PW91 gives the (110) surface of CuTe2I (P21/c) (8.0 Å film) (remark: doubtful: it includes the strain energy of another functional's geometry) a specific surface energy of 0.24 J m-2.

As measured, Fe (Im-3m) has an ordered moment of 2.18 μB (for Fe, spin moment, 3d plus 4s, neutron diffraction). DFT-LDA gives alpha-Fe a D(E) averaged from about 0.4 eV below to about 0.4 eV above EF of 1.054 states/eV per atom, a spin polarization ratio near the Fermi energy of 31.90 % and a maximum spin magnetic moment on a single atom of 2.171 Bohr magnetons.

PBE+D3(BJ) predicts that a sheet of Bi2Te2S (R3m) (1 layer) (remark: doubtful) has an ionization energy of 5.27 eV.

DFT-LDA gives cubic AuSn2(111) (Fm-3m) (15.3 Å thick film) a specific surface energy of 0.57 J m-2.

DFT (PBEsol) predicts that the (110) surface of Ti2AgZn (P4/mmm) (4.0 Å film) has a specific surface energy of 1.71 J m-2.

DFT (PBE) predicts that monoclinic Li2Ga2AlSn (Cm) (remark: doubtful: it includes the strain energy of another functional's geometry) has a formation energy per atom of -0.19 eV atom⁻¹.

When LaI3 (Cmcm) is measured, the band gap is 3.3 eV. HSE06@PBE gives rhombohedral LaI3 (R-3) a calculated energy gap of 4.54 eV.

rVV10 predicts that a sheet of SnZnSSe (R3m) (1 layer) has a calculated minimum direct band gap of 2.028 eV.

WC predicts that rhombohedral CdSnAs2 (R-3m) has a D(E) averaged from about 0.2 eV below to about 0.2 eV above EF of 0.544 states/eV per atom and an average Fermi velocity of 7.920 10⁵ m/s.

DFT (PBE) predicts that tetragonal MgHf2N3I(110) (P4/mmm) (6.7 Å thick film) has a calculated minimum direct band gap of 0.534 eV.

SevenNet-l3i5 (machine-learned potential) gives a neutral Ga antisite on the Al site (site 2 of 2) in trigonal InGaAlN3 (P3m1) (36-atom supercell, referenced to the pure elements) an energy of formation of 1.65 eV.

DFT (PBEsol) predicts that monoclinic CoAl6(001) (C2/m) (6.3 Å thick film) has a D(E) averaged from about 0.2 eV below to about 0.2 eV above EF of 0.526 states/eV per atom.

DFT (PBE) predicts that rock salt TaC(001) (Fm-3m) (9.0 Å thick film) has a D(E) averaged from about 0.2 eV below to about 0.2 eV above EF of 0.307 states/eV per atom.

PET-MAD-S 1.6 (machine-learned potential) gives rhombohedral SrTa3C6 (R3m) a single-crystal elastic constant C44 of 15.81 GPa and a maximum zone-centre phonon frequency ω_max of the modelled cell of 1384 cm⁻¹.

HSE06 hybrid DFT predicts that the (11-20) surface of In2Ga2AlSb5 (R3m) (9.0 Å film) has an electron affinity χ of 3.71 eV.

DFT-LDA predicts that Pt2Mo-type VNi2(110) (10.3 Å thick film) has an E_vac − EF of 4.82 eV.